Comparing methods with experiment: volume

C14H20N2O10 (P-1): calculated: r2SCAN+rVV10 8.36 Å³/atom | lab: 9.09 Å³/atom (298 K, diffraction)
KZn4SbO7 (P63mc): calculated: DFT-r2SCAN 12.48 Å³/atom; the RPA on the volume (on PBEsol's orbitals) 12.6 Å³/atom | lab: 12.50 Å³/atom (293 K, diffraction)
K2SrNi(NO2)6 (Fm-3): calculated: DFT-r2SCAN 12.88 Å³/atom; r2SCAN+U 13.08 Å³/atom; DFT-PBEsol 12.78 Å³/atom; MACE-MPA-0 (machine-learned potential) 13.94 Å³/atom | lab: 13.18 Å³/atom (diffraction)
Pb3Sb8S15 (C2/c): calculated: r2SCAN+rVV10 25.94 Å³/atom | lab: 25.57 Å³/atom (diffraction)